BaAg2Sn2 (I4/mmm): theory against experiment

Volume
- calculated, HSE: 27.21 Å³/atom
- calculated, WC: 26.31 Å³/atom
- calculated, r²SCAN: 27.04 Å³/atom
- calculated, optB88-vdW: 28.52 Å³/atom
- calculated, GGA-PBEsol: 26 Å³/atom
- calculated, r2SCAN+rVV10: 26.52 Å³/atom
- calculated, GGA-PBE: 27.66 Å³/atom
- calculated, PET-OMAD-S (machine-learned potential): 25.98 Å³/atom
- calculated, r2SCAN+SOC: 26.99 Å³/atom
- calculated, PBEsol+D3(BJ): 24.84 Å³/atom
- calculated, r2SCAN-L: 27.41 Å³/atom
- calculated, PET-MAD-S 1.6 (machine-learned potential): 27.17 Å³/atom
- calculated, SevenNet-l3i5 (machine-learned potential): 27.85 Å³/atom
- calculated, HISS: 27.06 Å³/atom
- measured: 26.26 Å³/atom (diffraction)